Computed values

At the DFT-PBEsol level, SnCdO$_{2}$ [P2$_{1}$/m] shows a volume of 16.9 Å³ per atom.
At the DFT-HSE06 level, gamma′-Ni$_{3}$Al [Pm$\bar{3}$m] (+2% biaxial strain in the (001) plane) shows a density of states within about 0.2 eV of the Fermi level of 0.222 states/eV per atom, a spin polarisation near the Fermi level of 15.61 % and a largest spin moment on one atom of 0.603 μB. As measured, unstrained Ni3Al (cubic Cu3Au type (L1_2), Pm-3m) has an ordered moment of 0.075 μB (for Ni, magnetisation).
According to SevenNet-l3i5 (machine-learned potential), FeCu$_{12}$In$_{3}$ [P4/mmm] (+4.5% uniaxial strain along [100]) has a volume of 13.9 Å³ per atom.
According to EAM (force field), PtCu5 [P2/m] has a volume of 11.8 Å³ per atom.
According to DFT-HSE06, ordered Cd$_{0.25}$Hg$_{0.75}$S [P$\bar{4}$3m] has a mean electron mass of 0.08 electron masses.
At the PBEsol+DMFT level, Rh4Fe [R-3m] (at 12 GPa) shows a largest lasting moment of a d shell in the paramagnet of 1.831 μB, a largest instantaneous moment of a d shell of 2.464 μB and a mass enhancement of the quasiparticles of 2.252.
According to DFT-PBEsol, ordered CdS$_{0.8}$Se$_{0.2}$ [I4/m] has a density of 6.289 g/cm³, a mean distance to the nearest neighbour of 2.675 Å, a lattice constant a of 8.625 Å, a lattice constant c of 5.462 Å and a mean distance from the Cd site to its 6 nearest neighbours of 2.729 Å.
At the DFT-PBEsol level, VSnS$_{3}$Se [Ima2] shows a bulk modulus of 37 GPa.
According to MACE-MPA-0 (machine-learned potential), Mn$_{2}$CoNi$_{4}$ [Imm2] has a shear modulus (Hill average) of 79.73 GPa, a Young's modulus (Hill average) of 201.0 GPa, a Poisson's ratio (Hill average) of 0.260, a longitudinal speed of sound in a polycrystal of 5.423 km/s, a transverse speed of sound in a polycrystal of 3.087 km/s and an elastic Debye temperature of 453.3 K.
At the rVV10 level, C$_{3}$H$_{9}$ClSi [P2$_{1}$/m] (at 4 GPa) shows a volume of 8.7 Å³ per atom. Experiment gives C3H9ClSi (P21/m) at ambient pressure a volume of 11.72 Å³/atom (157 K, diffraction).
At the DFT-PBEsol level, TiTaRe3 [Fmm2] shows a calculated band gap of 0.00 eV.
At the DFT (LDA) level, Nb3Co2Al3 [P-62m] shows a net moment of 0.00 μB per atom.
At the DFT-r2SCAN level, ZrSiC$_{2}$ [P3m1] (-0.75% biaxial strain in the (0001) plane) shows a mean electron mass of 0.32 electron masses.
According to PET-MAD-S 1.6 (machine-learned potential), Ti3Si5Ge [C2] has a shear modulus (Hill average) of 105.2 GPa, a Young's modulus (Hill average) of 248.3 GPa, a Poisson's ratio (Hill average) of 0.180, a longitudinal speed of sound in a polycrystal of 7.619 km/s, a transverse speed of sound in a polycrystal of 4.759 km/s and an elastic Debye temperature of 645.1 K.
According to SCAN, SrO [P63/mmc] (+1% biaxial strain in the (11-20) plane) has an onset of strong absorption (10 per μm) of 4.170 eV, a reflectance at 589 nm of 10.83 %, a refractive index at 589 nm of 1.981, an extinction coefficient at 589 nm of 0.000, a refractive index at 193 nm of 1.734 and an extinction coefficient at 193 nm of 0.850. Experimentally, unstrained SrO (Fm-3m) has a refractive index of 1.87 (at 589.3 nm, 293 K).
At the BLYP level, Pt (-3.6% uniaxial strain along [001]) shows a volume of 16.5 Å³ per atom. When unstrained Pt (Fm-3m) is measured, the volume is 15.08 Å³/atom (diffraction).
According to DFT-PBEsol, Ga$_{4}$Bi$_{3}$N [Pm$\bar{3}$m] has a bulk modulus of 62 GPa.
According to PET-OMat-S (machine-learned potential), rhombohedral Mg3CdWO6 [R3m] has a bulk modulus of 111 GPa.
According to LAK, TaRuFeIn [F$\bar{4}$3m] has an energy of formation of -0.03 eV per atom.
At the LAK level, Au$_{2}$CuSn [Fm$\bar{3}$m] (at 2 GPa) shows a volume of 18.7 Å³ per atom.
According to DFT-PBEsol, Sc$_{2}$Ru$_{6}$B [Fm$\bar{3}$m] has a calculated band gap of 0.00 eV.
According to DFT-HSE06, ordered In$_{0.4}$Al$_{0.6}$As$_{0.2}$P$_{0.8}$ [R3m] (+1.6% biaxial strain in the (0001) plane, other dimensions held) has a mean electron mass of 0.35 electron masses.
According to PET-MAD-S 1.6 (machine-learned potential), Cd3PtGa3Ge2 [P-62m] has an energy of formation of -0.06 eV per atom.
At the DFT-r2SCAN level, Pb$_{4}$CdS$_{4}$Te [I4/m] (+0.5% uniaxial strain along [100]) (remark: doubtful) shows a hole mass (harmonic mean over directions) of 0.397 m_e.